{"compound": "ordered Ga0.25Al0.75N", "space_group": "P-4m2, tetragonal", "system": "(100) plane strained biaxially by +2%", "method": "HSE06", "calculated band gap [eV]": 4.3, "measured": "Ga0.25Al0.75N (alloy, wurtzite, P63mc): band gap 5.25 eV (film, 300 K, deep-UV photoluminescence)"}
{"compound": "BaGa6", "space_group": "P4/mmm", "method": "HSE06", "calculated band gap [eV]": 0.0}
{"compound": "Br2 Cd1 Cl1 Na1", "space_group": "P21/m, monoclinic", "method": "ωB97X", "calculated band gap [eV]": 9.1}
{"compound": "Ag1 Co1 Ir1 Ni1", "space_group": "Pmm2, orthorhombic", "system": "-1% uniaxial deformation along [010]", "method": "HSE06", "calculated band gap [eV]": 0.0}